Simulation summary

rosiaite-type PbSb2O6; HSE; density: 6.825 g/cm³; mean distance to the nearest neighbour: 2.059 Å; lattice constant a: 5.310 Å; lattice constant c: 5.448 Å; mean distance from the Sb site to its 6 nearest neighbours: 1.993 Å; vs measured: a = 5.301, c = 5.379 Å (diffraction)